MnNi3Be4 (I4/mmm), element: Be by PBEsol, harmonic -> PBEsol frequency of the lowest zone-center optical mode (imaginary given as negative) 197 1/cm, GGA-PBEsol frequency of the top Gamma-point phonon excluding the LO shift 546 1/cm, lowest cell-doubling zone-boundary phonon frequency from PBEsol (imaginary frequencies given as negative) 134 1/cm, PBEsol minimum phonon frequency ω_min (negative if imaginary, otherwise set to 0) 0 1/cm, maximum phonon frequency (PBEsol) 551 1/cm, PBEsol mean phonon frequency ⟨ω⟩ 351 1/cm
Th2(CN2)N2 (P-1, no. 2) by PBEsol, harmonic -> PBEsol frequency of the lowest zone-center optical mode (imaginary given as negative) 117 1/cm, GGA-PBEsol frequency of the top Gamma-point phonon excluding the LO shift 1962 1/cm, lowest cell-doubling zone-boundary phonon frequency from PBEsol (imaginary frequencies given as negative) 35 1/cm, PBEsol minimum phonon frequency ω_min (negative if imaginary, otherwise set to 0) 0 1/cm, maximum phonon frequency (PBEsol) 2034 1/cm, PBEsol mean phonon frequency ⟨ω⟩ 432 1/cm
Ra4Ba2Au3As3 (P-3m1, no. 164) by harmonic phonons (PBEsol, with r²SCAN's Born charges) -> PBEsol frequency of the lowest zone-center optical mode (imaginary given as negative) 31 1/cm, GGA-PBEsol frequency of the top Gamma-point phonon excluding the LO shift 128 1/cm, lowest cell-doubling zone-boundary phonon frequency from PBEsol (imaginary frequencies given as negative) 18 1/cm, PBEsol minimum phonon frequency ω_min (negative if imaginary, otherwise set to 0) 0 1/cm, maximum phonon frequency (PBEsol) 143 1/cm, PBEsol mean phonon frequency ⟨ω⟩ 69 1/cm
TbPd4Cd3 (Im-3m, no. 229) by PBEsol, harmonic -> PBEsol frequency of the lowest zone-center optical mode (imaginary given as negative) -19 1/cm, GGA-PBEsol frequency of the top Gamma-point phonon excluding the LO shift 172 1/cm, lowest cell-doubling zone-boundary phonon frequency from PBEsol (imaginary frequencies given as negative) 17 1/cm, PBEsol minimum phonon frequency ω_min (negative if imaginary, otherwise set to 0) -19 1/cm, maximum phonon frequency (PBEsol) 172 1/cm
K2Pb2Se3 (I2_13, no. 199) by PBEsol, harmonic -> PBEsol frequency of the lowest zone-center optical mode (imaginary given as negative) -15 1/cm, GGA-PBEsol frequency of the top Gamma-point phonon excluding the LO shift 148 1/cm, lowest cell-doubling zone-boundary phonon frequency from PBEsol (imaginary frequencies given as negative) -36 1/cm, PBEsol minimum phonon frequency ω_min (negative if imaginary, otherwise set to 0) -36 1/cm, maximum phonon frequency (PBEsol) 161 1/cm
PtBrCl (P-1) by PBEsol, harmonic -> PBEsol frequency of the lowest zone-center optical mode (imaginary given as negative) 33 1/cm, GGA-PBEsol frequency of the top Gamma-point phonon excluding the LO shift 327 1/cm, lowest cell-doubling zone-boundary phonon frequency from PBEsol (imaginary frequencies given as negative) -28 1/cm, PBEsol minimum phonon frequency ω_min (negative if imaginary, otherwise set to 0) -28 1/cm, maximum phonon frequency (PBEsol) 340 1/cm
KMgInSb2 (I-4m2), element: K by PBEsol, harmonic -> PBEsol frequency of the lowest zone-center optical mode (imaginary given as negative) 62 1/cm, GGA-PBEsol frequency of the top Gamma-point phonon excluding the LO shift 233 1/cm, lowest cell-doubling zone-boundary phonon frequency from PBEsol (imaginary frequencies given as negative) 15 1/cm, PBEsol minimum phonon frequency ω_min (negative if imaginary, otherwise set to 0) 0 1/cm, maximum phonon frequency (PBEsol) 242 1/cm, PBEsol mean phonon frequency ⟨ω⟩ 112 1/cm
Hf3Zr3N (R3, no. 146) by PBEsol, harmonic -> PBEsol frequency of the lowest zone-center optical mode (imaginary given as negative) 87 1/cm, GGA-PBEsol frequency of the top Gamma-point phonon excluding the LO shift 516 1/cm, lowest cell-doubling zone-boundary phonon frequency from PBEsol (imaginary frequencies given as negative) 60 1/cm, PBEsol minimum phonon frequency ω_min (negative if imaginary, otherwise set to 0) 0 1/cm, maximum phonon frequency (PBEsol) 517 1/cm, PBEsol mean phonon frequency ⟨ω⟩ 188 1/cm
BiF5 (P4/nbm, no. 125) by PBEsol, harmonic -> PBEsol frequency of the lowest zone-center optical mode (imaginary given as negative) -275 1/cm, GGA-PBEsol frequency of the top Gamma-point phonon excluding the LO shift 470 1/cm, lowest cell-doubling zone-boundary phonon frequency from PBEsol (imaginary frequencies given as negative) -198 1/cm, PBEsol minimum phonon frequency ω_min (negative if imaginary, otherwise set to 0) -275 1/cm, maximum phonon frequency (PBEsol) 470 1/cm; vs experiment: BiF5 (I4/m): highest zone-centre phonon 618 cm⁻¹ (powder, 293 K, infrared spectroscopy)
Hf2Re3Ir (P6_3/mmc, no. 194) by PBEsol, harmonic -> PBEsol frequency of the lowest zone-center optical mode (imaginary given as negative) 74 1/cm, GGA-PBEsol frequency of the top Gamma-point phonon excluding the LO shift 253 1/cm, lowest cell-doubling zone-boundary phonon frequency from PBEsol (imaginary frequencies given as negative) 39 1/cm, PBEsol minimum phonon frequency ω_min (negative if imaginary, otherwise set to 0) 0 1/cm, maximum phonon frequency (PBEsol) 253 1/cm, PBEsol mean phonon frequency ⟨ω⟩ 132 1/cm
Cs2SrPbI6 (P4/mmm), element: Cs by PBEsol, harmonic -> PBEsol frequency of the lowest zone-center optical mode (imaginary given as negative) -26 1/cm, GGA-PBEsol frequency of the top Gamma-point phonon excluding the LO shift 154 1/cm, lowest cell-doubling zone-boundary phonon frequency from PBEsol (imaginary frequencies given as negative) -27 1/cm, PBEsol minimum phonon frequency ω_min (negative if imaginary, otherwise set to 0) -27 1/cm, maximum phonon frequency (PBEsol) 164 1/cm
CdB2O4 (Ama2) by PBEsol, harmonic -> PBEsol frequency of the lowest zone-center optical mode (imaginary given as negative) 90 1/cm, GGA-PBEsol frequency of the top Gamma-point phonon excluding the LO shift 1098 1/cm, lowest cell-doubling zone-boundary phonon frequency from PBEsol (imaginary frequencies given as negative) 76 1/cm, PBEsol minimum phonon frequency ω_min (negative if imaginary, otherwise set to 0) 0 1/cm, maximum phonon frequency (PBEsol) 1194 1/cm, PBEsol mean phonon frequency ⟨ω⟩ 566 1/cm
AuPO3 (Ima2, no. 46), element: Au by PBEsol, harmonic -> PBEsol frequency of the lowest zone-center optical mode (imaginary given as negative) 35 1/cm, GGA-PBEsol frequency of the top Gamma-point phonon excluding the LO shift 1155 1/cm, lowest cell-doubling zone-boundary phonon frequency from PBEsol (imaginary frequencies given as negative) -2 1/cm, maximum phonon frequency (PBEsol) 1173 1/cm
BaPtO3 (P63/mmc) by PBEsol, harmonic -> PBEsol frequency of the lowest zone-center optical mode (imaginary given as negative) -60 1/cm, GGA-PBEsol frequency of the top Gamma-point phonon excluding the LO shift 600 1/cm, lowest cell-doubling zone-boundary phonon frequency from PBEsol (imaginary frequencies given as negative) -54 1/cm, PBEsol minimum phonon frequency ω_min (negative if imaginary, otherwise set to 0) -60 1/cm, maximum phonon frequency (PBEsol) 600 1/cm
TiV2H6 (I4/mmm, no. 139), element: H by PBEsol, harmonic -> PBEsol frequency of the lowest zone-center optical mode (imaginary given as negative) 189 1/cm, GGA-PBEsol frequency of the top Gamma-point phonon excluding the LO shift 1435 1/cm, lowest cell-doubling zone-boundary phonon frequency from PBEsol (imaginary frequencies given as negative) 99 1/cm, PBEsol minimum phonon frequency ω_min (negative if imaginary, otherwise set to 0) 0 1/cm, maximum phonon frequency (PBEsol) 1462 1/cm, PBEsol mean phonon frequency ⟨ω⟩ 959 1/cm
YO(OH) (Pmn2_1, no. 31) by PBEsol, harmonic -> PBEsol frequency of the lowest zone-center optical mode (imaginary given as negative) 72 1/cm, GGA-PBEsol frequency of the top Gamma-point phonon excluding the LO shift 3571 1/cm, lowest cell-doubling zone-boundary phonon frequency from PBEsol (imaginary frequencies given as negative) 50 1/cm, PBEsol minimum phonon frequency ω_min (negative if imaginary, otherwise set to 0) 0 1/cm, maximum phonon frequency (PBEsol) 3574 1/cm, PBEsol mean phonon frequency ⟨ω⟩ 632 1/cm
KN3 (C2/m, no. 12) by PBEsol, harmonic -> PBEsol frequency of the lowest zone-center optical mode (imaginary given as negative) 83 1/cm, GGA-PBEsol frequency of the top Gamma-point phonon excluding the LO shift 2141 1/cm, lowest cell-doubling zone-boundary phonon frequency from PBEsol (imaginary frequencies given as negative) -14 1/cm, maximum phonon frequency (PBEsol) 2216 1/cm; vs experiment: KN3 (I4/mcm): highest zone-centre phonon 2030 cm⁻¹ (powder, IR spectroscopy)
Na3VO4 (I-42m) by PBEsol, harmonic -> PBEsol frequency of the lowest zone-center optical mode (imaginary given as negative) 133 1/cm, GGA-PBEsol frequency of the top Gamma-point phonon excluding the LO shift 822 1/cm, lowest cell-doubling zone-boundary phonon frequency from PBEsol (imaginary frequencies given as negative) 50 1/cm, PBEsol minimum phonon frequency ω_min (negative if imaginary, otherwise set to 0) 0 1/cm, maximum phonon frequency (PBEsol) 874 1/cm, PBEsol mean phonon frequency ⟨ω⟩ 329 1/cm
BaTiS3 (Cmc2_1, no. 36), element: Ba by PBEsol, harmonic -> PBEsol frequency of the lowest zone-center optical mode (imaginary given as negative) -22 1/cm, GGA-PBEsol frequency of the top Gamma-point phonon excluding the LO shift 443 1/cm, lowest cell-doubling zone-boundary phonon frequency from PBEsol (imaginary frequencies given as negative) -9 1/cm, PBEsol minimum phonon frequency ω_min (negative if imaginary, otherwise set to 0) -22 1/cm, maximum phonon frequency (PBEsol) 443 1/cm; vs experiment: BaTiS3 (hexagonal room-temperature phase, P63cm): highest zone-centre phonon 385 cm⁻¹ (300 K, polarized Raman)
LaAu2 (P6/mmm, no. 191) by PBEsol, harmonic -> PBEsol frequency of the lowest zone-center optical mode (imaginary given as negative) 57 1/cm, GGA-PBEsol frequency of the top Gamma-point phonon excluding the LO shift 134 1/cm, lowest cell-doubling zone-boundary phonon frequency from PBEsol (imaginary frequencies given as negative) -25 1/cm, PBEsol minimum phonon frequency ω_min (negative if imaginary, otherwise set to 0) -25 1/cm, maximum phonon frequency (PBEsol) 156 1/cm
K4BaU3O12 (Im-3m, no. 229) by PBEsol, harmonic -> PBEsol frequency of the lowest zone-center optical mode (imaginary given as negative) -75 1/cm, GGA-PBEsol frequency of the top Gamma-point phonon excluding the LO shift 782 1/cm, lowest cell-doubling zone-boundary phonon frequency from PBEsol (imaginary frequencies given as negative) -76 1/cm, PBEsol minimum phonon frequency ω_min (negative if imaginary, otherwise set to 0) -76 1/cm, maximum phonon frequency (PBEsol) 837 1/cm
CsLuCd2Te4 (P3m1) by PBEsol, harmonic -> PBEsol frequency of the lowest zone-center optical mode (imaginary given as negative) 21 1/cm, GGA-PBEsol frequency of the top Gamma-point phonon excluding the LO shift 163 1/cm, lowest cell-doubling zone-boundary phonon frequency from PBEsol (imaginary frequencies given as negative) 13 1/cm, PBEsol minimum phonon frequency ω_min (negative if imaginary, otherwise set to 0) 0 1/cm, maximum phonon frequency (PBEsol) 169 1/cm, PBEsol mean phonon frequency ⟨ω⟩ 91 1/cm
CsMgBr3 (Pm-3m) by PBEsol, harmonic -> PBEsol frequency of the lowest zone-center optical mode (imaginary given as negative) 56 1/cm, GGA-PBEsol frequency of the top Gamma-point phonon excluding the LO shift 189 1/cm, lowest cell-doubling zone-boundary phonon frequency from PBEsol (imaginary frequencies given as negative) 25 1/cm, PBEsol minimum phonon frequency ω_min (negative if imaginary, otherwise set to 0) 0 1/cm, maximum phonon frequency (PBEsol) 252 1/cm, PBEsol mean phonon frequency ⟨ω⟩ 100 1/cm
Li4Ti3O8 (F222, no. 22) by PBEsol, harmonic -> PBEsol frequency of the lowest zone-center optical mode (imaginary given as negative) -105 1/cm, GGA-PBEsol frequency of the top Gamma-point phonon excluding the LO shift 706 1/cm, lowest cell-doubling zone-boundary phonon frequency from PBEsol (imaginary frequencies given as negative) -100 1/cm, PBEsol minimum phonon frequency ω_min (negative if imaginary, otherwise set to 0) -105 1/cm, maximum phonon frequency (PBEsol) 766 1/cm